Simulation summary

Sn$_{3}$S$_{2}$Se (space group P-3m1), fixed Pb$_{3}$S$_{2}$Se cell / MACE-MPA-0 (machine-learned potential) / single-crystal elastic constant C44: 26.24 GPa / VRH Poisson's ratio: 0.263 / polycrystalline longitudinal elastic wave velocity v$_{l}$: 3.578 km s⁻¹ / S-wave velocity of the polycrystalline material: 2.030 km s⁻¹ / Debye temperature (elastic): 220.6 K
Cu3Au-type MnPt$_{3}$ / r²SCAN / D(E) averaged from about 0.2 eV below to about 0.2 eV above E$_{F}$: 0.716 states/eV per atom / ⟨v$_{F}$⟩: 4.739 10⁵ m/s / spin polarization around the Fermi energy: 21.11 % / highest spin moment of any atom: 4.045 μB; vs expt.: ordered moment = 3.64 μB (Cu3Au type, for Mn, ordered state)
LiNO3 (lithium nitrate) (space group R-3c, rhombohedral) / HSE06@PBE / computed electronic band gap: 5.23 eV
AlB$_{3}$P$_{4}$ (space group Imm2) / PBE+D3(BJ) (remark: doubtful) / D(E) averaged from about 0.2 eV below to about 0.2 eV above E$_{F}$: 0.052 states/eV per atom
barium titanate (BaTiO$_{3}$) (space group Amm2), ε$_{biax}$ = -0.8% in the (001) plane / GGA-PBEsol / a: 3.929 Å / unit-cell parameter b: 5.638 Å / c-axis lattice parameter: 5.731 Å / density ρ: 6.099 g/cc / mean nearest-neighbour distance: 2.070 Å / shortest bond length from Ti to its first coordination sphere: 1.867 Å; vs expt.: BaTiO3 (Amm2): a = 3.99, b = 5.669, c = 5.682 Å (diffraction, on the paper's own axes); unstrained BaTiO3 (phase not stated): density = 6.02 g/cm³ (with 0.45 wt% Fe2O3)
InGa$_{2}$B$_{3}$As$_{2}$P$_{4}$ (space group P1) / PET-MAD-S 1.6 (machine-learned potential) / mean atomic volume: 17.2 A^3/atom
indium gallium aluminum arsenide (In$_{2}$GaAlAs$_{4}$) (space group R3m), ε_[0001] = -1.5%, uniaxial / PBEsol+D3 / mean atomic volume: 25.1 A^3/atom
barium osmium hydride (Ba$_{2}$OsH$_{6}$) (space group Fm-3m) / GGA-PBE / mean atomic volume: 14.8 A^3/atom
SnGeO4 (space group I-4m2), +1.2% uniaxial strain along [001] / GW (G₀W₀@PBE) / computed electronic band gap: 2.45 eV
PrCo12B6 (space group R-3m) / GGA-PBE (remark: 4f levels left out) / computed E$_{g}$ sampled on the k-grid (possibly larger than the full-zone gap, set to 0 when less than 0.1 eV): 0.00 eV
barium calcium zirconium oxide (BaCaZr$_{2}$O$_{6}$) (space group Amm2) / GGA-PBEsol / enthalpy of formation: -3.32 eV per atom
TlSbO$_{3}$ (space group R-3) / PBE0@PBE / computed electronic band gap: 4.12 eV
Zn$_{2}$PI (space group P3m1) / PBE+D3(BJ) (remark: without LO-TO splitting) / top zone-centre optical mode: 351 cm⁻¹
indium gallium selenide (InGa$_{3}$Se$_{4}$) (space group Cm), ε$_{biax}$ = -1.6% in the (100) plane / GLLB-SC / computed electronic band gap: 1.91 eV
vanadium niobium carbide (V$_{3}$Nb$_{2}$C$_{5}$) (space group I4/mmm) / GGA-PBE / enthalpy of formation: -0.48 eV per atom
strontium cadmium zinc arsenide (SrCdZnAs$_{2}$) (space group P3m1), ε$_{biax}$ = +2% in the (0001) plane / r2SCAN+D4 / ΔE vs. the undeformed cell: 6.793 meV per atom / average in-plane normal stress (+ tensile, − compressive): 2.190 GPa
palladium nickel silicide (PdNi$_{2}$Si$_{3}$) (space group P4mm), under uniaxial strain of +2% in the [100] direction, other dimensions fixed / DFT-LDA / D(E) averaged from about 0.4 eV below to about 0.4 eV above E$_{F}$: 0.280 states/eV per atom / ΔE vs. the undeformed cell: 2.797 meV per atom / uniaxial normal stress (compression negative): 3.813 GPa
TiCd intermetallic (space group P4/nmm) / LAK / mean atomic volume: 20.1 A^3/atom; vs expt.: volume = 18.88 Å³/atom (diffraction)
2H-aluminum nitride / PET-OMAD-S+D3(BJ) (machine-learned potential) / single-crystal elastic constant C44: 105.8 GPa / VRH Poisson's ratio: 0.254 / Vickers hardness H$_{V}$ from an empirical formula: 17.95 GPa / polycrystalline longitudinal elastic wave velocity v$_{l}$: 10.44 km s⁻¹ / S-wave velocity of the polycrystalline material: 5.991 km s⁻¹ / Debye temperature (elastic): 911.2 K; vs expt.: C44 = 118 GPa (hexagonal, single crystal, 298 K), Poisson's ratio = 0.237 (ceramic, sintered, 4-6 um grains, 1-2% voids), Vickers hardness = 12 GPa (ceramic, hot-pressed), longitudinal speed of sound = 11 km/s, transverse speed of sound = 6.396 km/s (single crystal, average of measured single-crystal elastic constants), Debye temperature = 966 K (single crystal, from elastic constants, average of measured single-crystal elastic constants)
PbAl2HfO6 (space group I-42m), at 5 GPa / PET-MAD-S 1.6 (machine-learned potential) / mean atomic volume: 10.1 A^3/atom
hafnium tin selenide (Hf$_{2}$SnSe$_{6}$) (space group P-3m1) / MS2 (remark: doubtful: it includes the strain energy of another functional's geometry) / enthalpy of formation: -1.04 eV per atom
InAlPAs (space group Pmm2), -4.5% biaxial strain in the (001) plane, other dimensions held / GLLB-SC / computed electronic band gap: 1.60 eV
MoPt2-type VNi$_{2}$, under uniaxial strain of +2% in the [100] direction, other dimensions fixed / PET-OMAD-S (machine-learned potential) / lowest q = 0 optical phonon frequency ν$_{opt}$ (minus sign if imaginary): 179.3 cm⁻¹
ZnC6 (space group P6/mmm), on the lattice of AgC6 / DFT-LDA (remark: doubtful: it relaxed to a cell whose proportions differ from the given one's by over 8%) / D(E) averaged from about 0.2 eV below to about 0.2 eV above E$_{F}$: 0.068 states/eV per atom
HfSnSeS3, sheet, -0.8% uniaxial strain in its plane, at right angles to a shortest lattice vector / PET-OMat-S (machine-learned potential) / ΔE vs. the undeformed cell: 0.425 meV per atom / uniaxial stress as force per unit width (positive for tension): -0.437 N/m
tungsten ruthenium oxide (WRuO$_{4}$) (space group P-6m2) / vdW-DF2 / D(E) averaged from about 0.2 eV below to about 0.2 eV above E$_{F}$: 0.625 states/eV per atom / spin polarization around the Fermi energy: 19.30 % / highest spin moment of any atom: 0.255 μB
strontium magnesium nitride (SrMg$_{2}$N$_{2}$) (space group P-3m1) / PBE0@PBE / computed lowest direct bandgap: 3.416 eV
NbRuCo2 (space group P4/mmm) / PET-OMat-S (machine-learned potential) / mean atomic volume: 13.0 A^3/atom
Zr$_{2}$HfCN$_{2}$ (space group P3m1) / GGA-PBE / D(E) averaged from about 0.4 eV below to about 0.4 eV above E$_{F}$: 0.287 states/eV per atom
mercury zinc telluride (HgZnTe$_{2}$) (space group P6$_{3}$mc) / AM05 / computed electronic band gap: 0.17 eV
cobalt nickel germanide (CoNiGe$_{4}$) (space group R-3m), ε_[0001] = +1%, uniaxial / GGA-PBEsol / D(E) averaged from about 0.2 eV below to about 0.2 eV above E$_{F}$: 0.341 states/eV per atom / ΔE vs. the undeformed cell: 0.528 meV per atom / uniaxial normal stress (compression negative): 1.219 GPa
lead bismuth gallium telluride (PbBiGaTe$_{4}$) (space group I-4m2) / r²SCAN / a: 6.271 Å / c-axis lattice parameter: 12.31 Å / density ρ: 6.837 g/cc / mean nearest-neighbour distance: 2.914 Å